Calculated properties

TaAgAl2 in I4/mmm, on the lattice of TaNiAl2 by DFT (PBE) → mean nearest-neighbour (NN) spacing 2.750 Å, avg. NN distance at the Ag site (12 neighbors) 2.760 Å
cubic HfH2 (hafnium dihydride) in Fm-3m, lattice parameters set to TiH2 values by DFT (r2SCAN) → N(E) within ~0.2 eV of E_F 0.342 states/eV per atom, average Fermi velocity 3.254 10⁵ m/s
C40 chromium disilicide in P6_222 by GW (G0W0@PBE) → computed min. direct gap 0.646 eV; vs experiment: smallest direct gap = 0.67 eV (optical absorption)
trigonal Al3 As5 In3 P1 in P3m1, under biaxial strain of -3% in the (0001) plane by DFT (LDA) → relative change in the (0001) interplanar spacing 1.824 %
tetragonal Ag5 Cl4 F1 in I4/mmm, under biaxial strain of +3% in the (100) plane, other dimensions fixed by DFT (LDA) (remark: doubtful: the gap is so narrow that the bands may be crossed or inverted) → computed min. direct gap 0.916 eV
monoclinic Cd1 Mn2 S4 Zn1 in Pm by DFT (PBEsol) (remark: not the ground state; doubtful: it includes the strain energy of another functional's geometry) → formation enthalpy -0.53 eV/atom
hexagonal cadmium telluride by hybrid DFT (HSE06) → computed E_gap 1.22 eV; vs experiment: CdTe (P63mc): band gap = 1.47 eV (film, UV-Vis absorption)
WC-type niobium nitride, pressure: 2.5 GPa by DFT (LDA) → N(E) within ~0.2 eV of E_F 0.123 states/eV per atom
rhombohedral Al1 Au1 in R-3m by DFT (LDA) (remark: doubtful) → average Fermi velocity 10.53 10⁵ m/s
tetragonal Cs1 F6 Rb2 Sc1 in I4/m, under biaxial strain of -1.2% in the (110) plane by PET-MAD-S 1.6+D3(BJ) (machine-learned potential) → cell volume per atom 19.8 Å³/atom
monoclinic O6 Sc2 Sr1 Zr1 in P2_1/c by MACE-MPA-0 (machine-learned potential) → bulk elastic modulus 89 GPa
CrAsS4, sheet by DFT (PBE) (remark: not the ground state) → E_vac − E_VBM 5.64 eV
orthorhombic Ge1 Sb2 Se2 Te2 in Imm2 by PET-OMAD-S (machine-learned potential) → cell volume per atom 28.4 Å³/atom
rhombohedral ordered Ta0.4Nb0.6P in R-3m by PET-OMAD-S (machine-learned potential) → arithmetic mean of the Voigt and Reuss shear moduli 67.59 GPa, Young's modulus E in the Hill approximation 179.6 GPa, elastic stiffness constant C11 247.0 GPa, elastic stiffness constant C12 131.2 GPa, elastic stiffness constant C13 143.2 GPa, elastic stiffness constant C33 241.8 GPa
rhombohedral Bi1 In2 P1 in R3m by PET-OMAD-S (machine-learned potential) → formation enthalpy 0.01 eV/atom
Ge3N4 in P31c, -2.4% biaxial strain in the (0001) plane, other dimensions held by DFT (PBE) → electron effective mass m* 0.27 m_0